With MACE-MPA-0 (machine-learned potential), we obtain for monoclinic Cd2Rb2OSe2(010) (C2/m) (t_film = 6.4 Å) a surface energy of 0.38 J/m².

Calculations on a Fe atom occupying a Mo lattice site (next to 6 Te) in trigonal Mo3NbSe4Te4 (P3m1) (Fe doping level: 8.33%) with rVV10 (remark: doubtful: the cells may differ in a second way, such as a distortion that only some of them made, so their differences needn't come from the stated change) yield a net spin moment of the cell of 1.262 μB.

Calculations on a Co atom occupying a B lattice site in rhombohedral SrB2PtO6 (R-3) (substitution level 1/8) with optB86b-vdW+U+SOC yield a net spin moment of the cell of 3.988 μB, a largest spin moment on one atom of 3.037 μB and a largest orbital moment on one atom, in size of 0.112 μB.

With DFT (PBEsol), we obtain for trigonal Sn2Ti6O (P-3m1) a theoretical band gap of 0.00 eV.

As measured, SiO2 (phase not stated) has a band gap of 9.0 eV (indirect). With hybrid DFT (HSE06), we obtain for keatite (SiO2) a theoretical widest gap near the Fermi level of 7.590 eV and a theoretical gap between filled and empty levels of 7.590 eV.

Calculations on the (10-10) surface of RuCoCu (P-3m1) (4.5 Å film) with DFT (r2SCAN) yield a net magnetic moment of 0.53 μB per atom.

With DFT (r2SCAN), we obtain for orthorhombic Pd4BaB(001) (Pnma) (t_film = 17.9 Å) a mean distance to the nearest neighbour of 2.298 Å, a distance between the film's outermost nuclei of 17.36 Å and a shortest distance between two atoms of 2.065 Å.

Calculations on monoclinic Nb2SnBaO8(100) (C2/m) (t_film = 9.0 Å) with hybrid DFT (HSE06) yield a mean distance to the nearest neighbour of 1.885 Å, a distance between the film's outermost nuclei of 8.223 Å and a shortest distance between two atoms of 1.719 Å.

Calculations on Zr3Pt3AlGa2 (Amm2) with DFT (r2SCAN) yield a formation energy of -1.09 eV per atom.

Calculations on tetragonal YMg4Ca5(110) (P4/mmm) (t_film = 8.2 Å) with DFT (PBEsol) (remark: doubtful) yield a density of states within about 0.2 eV of the Fermi level of 1.129 states/eV per atom.

With HISS, we obtain for monoclinic AlGa4N3P2 (C2) a theoretical band gap of 2.93 eV.

With HSE06@PBE, we obtain for cubic KH (Fm-3m) a theoretical widest gap near the Fermi level of 4.490 eV and a theoretical gap between filled and empty levels of 4.490 eV.

Calculations on a neutral Se-on-Rh antisite in rhombohedral Rh6LaSe8 (R-3) (30-atom supercell) with DFT (r2SCAN) yield a mean outward shift of the defect site's first shell of neighbours of 0.196 Å and a largest shift of a host atom of 0.568 Å.

With DFT (r2SCAN), we obtain for the neutral Pt vacancy (11-fold site) in tetragonal Pt5CrP (P4/mmm) (28-atom simulation cell, with respect to the elemental phases) a formation energy of 1.13 eV.

With DFT (r2SCAN), we obtain for a sheet of Hf2ZrS4Se2 (C2) (1 layer) a hole mass (harmonic mean over directions) of 0.253 m_e.

With DFT (PBEsol), we obtain for monoclinic MnLi2TeO6(100) (C2) (t_film = 4.7 Å) a net magnetic moment of 0.30 μB per atom.

When undoped BiO2 (C2/c) is measured, the optical gap is 2.0 eV (at an unstated temperature). Calculations on a Zr atom occupying a Bi lattice site (6-fold site) in monoclinic BiO2 (C2/c) (substitution level 1/12) with TASK yield a theoretical widest gap near the Fermi level of 1.986 eV and a theoretical gap between filled and empty levels of 0.000 eV.

Calculations on the (110) surface of SnGe3 (Pmm2) (10.6 Å film, hydrogen-capped) with hybrid DFT (HSE06) (remark: doubtful: it includes the strain energy of another functional's geometry) yield a surface energy relative to the bulk and H2 molecules of 0.409 J/m².

With DFT (r2SCAN), we obtain for hexagonal Mo2VTiN4(11-20) (P-6m2) (t_film = 7.0 Å) a work function of 3.88 eV.

With DFT (r2SCAN), we obtain for the (010) surface of La2WMoC3 (Cm) (5.1 Å film) a surface energy of 1.63 J/m².

With DFT (r2SCAN), we obtain for orthorhombic Sc8Te3Se (Amm2) a density of states within about 0.4 eV of the Fermi level of 0.822 states/eV per atom and an energy of mixing from Sc2Te and Sc2Se in the I4/mmm structure of 14.51 meV/atom.

Calculations on the (010) surface of Co4PdNi3 (C2/m) (3.8 Å film) with DFT (PBEsol) yield a work function of 4.58 eV.

With r2SCAN+D3(BJ), we obtain for orthorhombic Au3AgRu2O10 (Pmm2) a density of 7.574 g/cm³, a mean distance to the nearest neighbour of 1.900 Å, a lattice constant a of 5.819 Å, a lattice constant b of 6.232 Å, a lattice constant c of 6.414 Å and a mean distance from Ag to its 4 nearest neighbours of 2.299 Å.

With DFT (r2SCAN), we obtain for monoclinic Ba2SiO2S2 (P21/m) a mean electron effective mass of 0.70 electron masses.

Calculations on a Cd atom occupying an Ag lattice site in monoclinic ZnAg2Ca3 (C2/m) (substitution level 1/8) with rev-vdW-DF2 (remark: doubtful: it includes the strain energy of another functional's geometry) yield a substitution energy of -0.02 eV.

With DFT (r2SCAN), we obtain for orthorhombic Pd2Mo(100) (Cmcm) (t_film = 4.1 Å) a surface energy of 2.33 J/m².

Calculations on a Mn atom occupying a vanadium lattice site in rhombohedral VTi3HfN5 (R3m) (substitution level 1/4) with DFT (r2SCAN) (remark: doubtful: the cells may be in different spin or electronic states, so their differences needn't come from the stated change) yield a lattice constant a of 3.056 Å, a lattice constant c of 36.85 Å, a mean distance from the doped site to its 6 nearest neighbours of 2.178 Å and a change in volume per atom of 1.777 %.

Calculations on orthorhombic CoFe5Hf6 (Immm) with MACE-MPA-0 (machine-learned potential) yield a volume of 15.4 Å³ per atom.

With DFT-LDA, we obtain for tetragonal Zn3NbTi2 (P4/mmm) (remark: doubtful: it includes the strain energy of another functional's geometry) a formation energy of -0.18 eV per atom.

Calculations on hexagonal Sn2CuCo(11-20) (P-6m2) (t_film = 8.0 Å) with DFT (PBEsol) yield a surface energy of 1.30 J/m².

Calculations on cubic Cs2SeCl6(110) (Fm-3m) (t_film = 7.3 Å) with hybrid DFT (HSE06) yield a theoretical smallest direct gap of 3.915 eV.

Calculations on the neutral H vacancy in rhombohedral NiSrH6 (R-3m) (32-atom supercell) with MS0 yield a net spin moment of the cell of 1 μB and a largest spin moment on one atom of 0.649 μB.